Calculated properties

Q: What does DFT-PBE give for GeO₈Si₃ (No. 143) (+2% equibiaxial strain in (101̄0))?
A: The lattice constant c is 9.021 Å, the density is 2.284 g/cm³, the mean distance to the nearest neighbour is 1.651 Å, the shortest distance from O to its first shell of neighbours is 1.635 Å, the longest distance from O to its first shell of neighbours is 1.771 Å and the strain normal to the (10-10) plane is -0.714 %.

Task: estimate the PBE+D3(BJ) result for Al2Se2Te (R3m) (remark: doubtful).
Answer: lattice constant c 28.25 Å

Q: What does rev-vdW-DF2 give for GeSb4S4 (P-3m1) (remark: doubtful)?
A: The lattice constant c is 16.09 Å.

In the lab, unstrained Ba4As2O (I4/mmm) shows c = 17.336 Å.
Q: What does DFT-PBEsol give for anti-Ruddlesden–Popper Ba4As2O (I4/mmm) (+0.8% biaxial strain in the (100) plane)?
A: The lattice constant c is 17.27 Å, the density is 5.157 g/cm³, the mean distance to the nearest neighbour is 2.903 Å, the shortest distance from O to its first shell of neighbours is 2.567 Å, the longest distance from O to its first shell of neighbours is 2.597 Å and the strain normal to the (100) plane is -0.350 %.